[LDA] RuGe in Pm-3m, (110) face, 8.5 Å film: surface energy = 1.68 J m⁻²
[HSE06@PBE] Mg2AsI in P3m1, (11-20) face, 6.2 Å film: calculated minimum direct band gap = 1.592 eV
[PET-OMat-S (machine-learned potential)] marcasite-type ruthenium ditelluride: ΔH_f = -0.32 eV/atom [lab value: RuTe2 (Pa-3): formation enthalpy -121.1 kJ/mol (powder, 298.15 K, Knudsen effusion mass spectrometry at 860-1030 K)]
[rev-vdW-DF2] PtS2 in P-3m1, sheet, 4 layers: ionization energy = 5.70 eV
[PBE] defect chalcopyrite zinc indium selenide: a = 5.809 Å, c-axis length = 11.77 Å, calculated density = 5.107 g/cc, mean nearest-neighbor separation = 2.541 Å, average distance from In to its 4 nearest neighbors = 2.638 Å [lab value: a = 5.711, c = 11.42 Å (defect chalcopyrite, 298 K), density 5.36 g/cm³ (direct experimental density, not x-ray)]
[MS2] ordered Ge1.5Si1.5N4 in Cc, neutral vacancy on the silicon sublattice (V_Si) (site 1 of 3), 28-atom cell: calculated largest energy gap near the Fermi level = 1.995 eV, calculated energy gap between occupied and unoccupied states = 0.146 eV
[PBEsol] Al5CuMoW in P4/mmm: a = 3.758 Å, c-axis length = 8.188 Å
[PBE] AlAg in R-3m, (11-20) face, 10.4 Å film: calculated band-gap energy = 0.00 eV
[r2SCAN] ordered In0.25Al0.75N in P3m1: volume = 11.6 Å3/atom
[PBEsol] BiYNa in I4/mmm, (100) face, 7.2 Å film: calculated band-gap energy = 0.00 eV
[PBE+D3(BJ)] Zr2HfSe6 in P-31m: a = 6.455 Å, c-axis length = 6.043 Å, calculated density = 6.357 g/cc, mean nearest-neighbor separation = 2.671 Å, avg. interlayer spacing = 6.043 Å
[PBEsol] rutile germanium dioxide in P4_2/mnm: volume = 9.4 Å3/atom [lab value: volume 9.21 Å³/atom (diffraction)]
[MACE-MPA-0 (machine-learned potential)] ordered Cd0.5Zn0.5S0.5Se0.5 in R3m: volume = 24.8 Å3/atom
[PBE] Cu3Mn2 in C2/m, (100) face, 7.3 Å film: work function φ = 3.73 eV
[PBEsol] CaCuP in P63/mmc, Si substituting for P, 1 in 8: substitution energy = 1.42 eV
[LDA] Hg2GeO4 in Fddd: volume = 13.8 Å3/atom [lab value: volume 14.35 Å³/atom (diffraction)]
[r2SCAN+rVV10] W2S3Se in Pmm2, Sb substituting for W (site 1 of 4), 12.5% Sb (remark: doubtful): net magnetic moment of the simulation cell (spin only) = 0.129 Bohr magnetons, maximum site-projected spin moment = 0.033 Bohr magnetons
[PBE] Ge2Si5C in I-4, (100) face, 10.5 Å film: ionization energy = 4.83 eV
[HSE06] ordered K1.5Na1.5BS3 in P-1: calculated largest energy gap near the Fermi level = 3.738 eV, calculated energy gap between occupied and unoccupied states = 3.738 eV
[HSE06@PBE] ordered Ge0.2Si0.8 in C2/m, (100) face, 16.9 Å film, hydrogen-capped: CBM depth below vacuum = 3.50 eV
[PBE+D3(BJ)] MnC2O6 in P21/c: avg. interlayer spacing = 4.795 Å
[PBEsol] Sn2CSi in P-4m2: DOS within ~0.4 eV of E_F = 0.144 states/eV per atom
[optB86b-vdW] ordered Ti0.25Zr0.75S2 in R-3m: volume = 22.0 Å3/atom
[rVV10] BiSnSbTe4 in C2/m, atomically thin sheet, 2 layers: ionization energy = 5.00 eV